Calculated properties

According to HSE06@PBE, Sr$_2$GaTaO$_6$ in Fm$\bar{3}$m ((110)-plane biaxial strain: +3%, cell clamped out of plane) has a calculated electronic band gap of 5.63 eV.
At the HSEsol level, CdSiP2 in I-42d shows a calculated electronic band gap of 1.91 eV. Measurements on it find a band gap of 2.2 eV.
According to HSE06@PBE, Ga$_2$B$_2$N$_3$As in Pmm2 (P = 8 GPa) has a calculated electronic band gap of 1.72 eV.
According to WC, Ta$_5$WN$_3$ in Cm has a calculated electronic band gap of 0.00 eV.
At the DFT-PBEsol level, V2CO in R-3m (-1% biaxial strain in the (0001) plane) shows a calculated electronic band gap of 0.00 eV.
At the DFT-r2SCAN level, cubic Y2O3 in Ia-3 shows a calculated electronic band gap of 4.67 eV. Experimentally, it has a band gap of 5.6 eV (cubic).
According to DFT-PBE, Ni$_4$ZnO$_5$ in Immm (-1.5% biaxial strain parallel to (001)) has a calculated electronic band gap of 0.00 eV.
At the HSE06@PBE level, In3Ga2AlN6 in Cm (+3.6% shear strain between [001] and [010]) shows a calculated electronic band gap of 1.51 eV.